Computed values

NaBi5Nb4O18 (sodium bismuth niobium oxide) (Cm) / r2SCAN / ρ 7.54 g/cm^3 / signed distance to the hull of all other phases (positive above) -5 meV atom⁻¹ / cohesive energy of the solid 5.40 eV/atom
Cr1 Cs8 F48 H8 Hg7 (Cm) / r2SCAN / shear modulus G 7 GPa / modulus of elasticity in tension 19 GPa
CsCl-type RuSi (Pm-3m) / PBEsol / volume per atom 12 A^3/atom
Ni27ZnSi26 (nickel zinc silicide) (Pm-3m), (110) slab, nonmagnetic calculation / r2SCAN / work function φ 4.8 eV
Li3BN2 (I41/amd) / r2SCAN / enthalpy of formation -1.0 eV/atom; vs observed: Li3BN2 (P42/mnm): formation enthalpy = -534.5 kJ/mol (high-temperature oxide melt drop solution calorimetry)
La4Al2O (lanthanum aluminum oxide) (I4/mmm) / r2SCAN / volume per atom 29 A^3/atom
V2IrB2 (vanadium iridium boride) (Pnnm) / r2SCAN / magnetic moment per atom 0.0 μ_B/atom
Ba3Cu4As4 (barium copper arsenide) (Immm) / r2SCAN / enthalpy of formation -0.6 eV/atom
Nb5Sb4 (niobium antimonide) (I4/m) / r2SCAN / magnetic moment per atom 0.0 μ_B/atom
intermetallic HfMoTc(101) (Imma) / r2SCAN / specific surface energy 3.0 J/m2
Ba2Mg6Ge3 (barium magnesium germanide) (P-62m) / r2SCAN / enthalpy of formation -0.4 eV/atom
Y2MgTe4 (yttrium magnesium telluride) (Imma) / HSE06 / theoretical energy band gap 1.2 eV
CeHfO4 (cerium hafnium oxide) (C2/c) / r2SCAN / shear modulus G 70 GPa / modulus of elasticity in tension 181 GPa
3R-MoSe2 (R3m) / rev-vdW-DF2 / enthalpy of formation -0.7 eV/atom; vs observed: MoSe2 (P63/mmc): formation enthalpy = -234.2 kJ/mol (powder, 298.15 K, fluorine-combustion calorimetry)
Mg2ZnO3 (magnesium zinc oxide) (Immm) / r2SCAN+rVV10 / magnetic moment per atom 0.0 μ_B/atom
1T-PtTe2 / optB86b-vdW / ρ 9.96 g/cm^3 / signed distance to the hull of all other phases (positive above) -72 meV atom⁻¹ / N(E_F) 0.46 per eV per atom; vs observed: density = 10.16 g/cm³ (moncheite)
Cu3Te2 (P21/m), (100) surface / r2SCAN / specific surface energy 0.1 J/m2
intermetallic Mg2Ag5Al (P4/mmm) / r2SCAN / theoretical energy band gap 0.0 eV
Pr2BiN (P4/nmm) / r2SCAN / volume per atom 27 A^3/atom
Ga1 O3 Si1(10-11) (P-31m) / HSE06, as a correction to r2SCAN+rVV10 (remark: about 0.7 eV less on a face of like energy) / IP (HSE06) 7.59 eV / EA (HSE06, most stable surface) 2.07 eV
MgZrO3 (magnesium zirconium oxide) (R3c), Ti_Zr center / the study of a defect (r2SCAN, against HSE06's band edges, with one trapped carrier's self-interaction removed) / E_form (mid-gap Fermi level, growth conditions favoring the defect) 0.29 eV
Ca12(SO)(O2)5F12 (P1) / r2SCAN / magnetic moment per atom 0.0 μ_B/atom
Bi8 Ga1 In3 Nb4 O28 (P2/m) / HSE06 / enthalpy of formation -1.8 eV/atom
VFe (Fd-3m), (110) surface, no spin / r2SCAN / specific surface energy 2.9 J/m2